| formula | space group | case | expt. | functional | remark | result |
|---|---|---|---|---|---|---|
| In7Sn2 | P-31m | +0.8% biaxial strain in the (11-20) plane | - | PET-OMat-S (machine-learned potential) | without LO-TO splitting | ω_max(Γ) 86 1/cm |
| RbNaMg2Sb2 | P4mm | constrained to the RbNaMg2As2 lattice | - | B1WC | - | theoretical direct band gap 1.934 eV |
| GaAl2BP4 | Pm | - | - | DFT-LDA | - | theoretical bandgap 0.77 eV |
| Ga2CS | I-42d | -3.6% biaxial strain parallel to (100) | - | DFT (PBEsol) | - | strain energy E_s 24.80 meV per atom; average in-plane normal stress (+ tensile, − compressive) -7.387 GPa |
| MoPd4 | R-3m | -1.5% biaxial strain parallel to (0001) | - | r2SCAN meta-GGA | - | volume 14.7 Å³/atom |
| TaNbP2O10 | Amm2 | - | - | SevenNet-0 (machine-learned potential) | - | volume 14.1 Å³/atom |
| Nb2Pb | I4/mmm | - | - | PBEsol+DMFT | - | largest paramagnetic-state d-shell local moment at long times 0.091 Bohr magnetons; max. d-shell μ_inst 1.753 Bohr magnetons; mass enhancement m*/m 1.122 |
| Al2SiO5 | Cmcm | constrained to the Al2TiO5 lattice | - | r2SCAN meta-GGA | without LO-TO splitting | ω_max(Γ) 894 1/cm |
| hafnium orthosilicate (HfSiO4) | I41/amd | +1% biaxial strain parallel to (110) | unstrained HfSiO4 (I41/amd): volume = 10.73 Å³/atom (diffraction) | DFT (PBEsol) | - | volume 10.9 Å³/atom |
| sanmartinite (zinc tungsten oxide) | - | +2% [010] uniaxial strain | - | MACE-MPA-0+D3(BJ) (machine-learned potential) | - | minimum optical phonon frequency ω_min at the Γ point (imaginary modes negative) 98.47 1/cm |
| Rb2In2SiGe3O12 | P1 | - | - | DFT (PBEsol) | - | volume 13.6 Å³/atom |
| Al2Sn4O11 | P-1 | - | - | HSE06+D3(BJ) | - | highest phonon frequency at q = 0 for the cell used in the calculation 1039 1/cm |
| In2Ga3P2Bi3 | R3m | - | - | r2SCAN meta-GGA | - | D_calc 6.362 g/cm3; nearest-neighbor distance averaged over all atoms 2.584 Å; cell length a 4.349 Å; c-axis lattice parameter 53.90 Å; avg. NN distance at the Bi site (4 neighbors) 2.758 Å |
| Ti5Al2 | C2/m | at 6 GPa | - | HSE06 hybrid DFT | - | volume 15.8 Å³/atom |
| MgPd2Ga | P4/mmm | - | - | vdW-DF-cx | - | E_form -0.66 eV per atom |
| Ga2TeSe | R-3m | - | - | DFT (PBEsol) | - | cell length a 3.977 Å; c-axis lattice parameter 19.44 Å; D_calc 6.473 g/cm3; nearest-neighbor distance averaged over all atoms 2.782 Å; minimum distance from Ga to its nearest neighbors 2.753 Å; maximum first-shell bond length around gallium 2.870 Å |